Simulation summary

Formula & Symmetry & Case & Theory & Remark & Result & measured \\
\hline
Rb2Se5 & P2_12_12_1, no. 19 & - & a learned potential, on slabs that it relaxed and DFT didn't & - & mean surface energy of the equilibrium shape, from slabs that a learned potential relaxed and DFT didn't 0.24 J/m²; share of the equilibrium shape on its main form of face, from slabs that a learned potential relaxed and DFT didn't 26 %; flatness of the equilibrium shape, from slabs that a learned potential relaxed and DFT didn't 1.01; elongation of the equilibrium shape, from slabs that a learned potential relaxed and DFT didn't 1.03; sphericity of the equilibrium shape, from slabs that a learned potential relaxed and DFT didn't 0.91 & - \\
HfN5Y4 & I4, no. 79 & - & r²SCAN & - & elongation of the equilibrium shape 1; flatness of the equilibrium shape 1.04; mean surface energy of the equilibrium shape 1.212 J/m²; formation energy of a 5 nm particle -1.811 eV per atom; sphericity of the equilibrium shape 0.81 & - \\
NiTe7Se8O32 & P1 & - & r²SCAN & the magnetic order is undecided & largest atomic moment 1.65 μB; magnetisation 0.03 T; lead of parallel spins over the best other order 0.0 meV per magnetic atom & - \\
sulvanite Cu3S4V & P-43m, no. 215 & - & r²SCAN & - & volume 19.4 Å³/atom & volume = 19.59 Å³/atom (diffraction) \\
NaMg3Al8 & P3m1 & - & r²SCAN & - & formation energy 0.01 eV/atom & - \\
Cs2P3 & Fmmm, no. 69 & (110) surface plane & r2SCAN+rVV10 & - & surface energy 0.24 J/m2 & - \\
Al3Pr4Si & Pmm2, no. 25 & - & r²SCAN & - & bulk modulus 58 GPa & - \\
Fe7Pt6 & R-3m, no. 166 & double counting: fixed, kelvin: 600 & r2SCAN+DMFT at 600 K with a fixed double counting & - & magnetic ions' share of the states at the poorer edge of the gap by DMFT, taken as 0 if there is no gap or a wide band sets it 0.00 % & - \\